With MACE-MPA-0 (machine-learned potential), we obtain for rhombohedral Mg2ZrPbO6 (R3) a volume of 12.3 Å³/atom.

With PBEsol, we obtain for TiRh3 (Pm-3m) a volume of 13.7 Å³/atom. Experimentally, it has a volume of 13.96 Å³/atom (diffraction).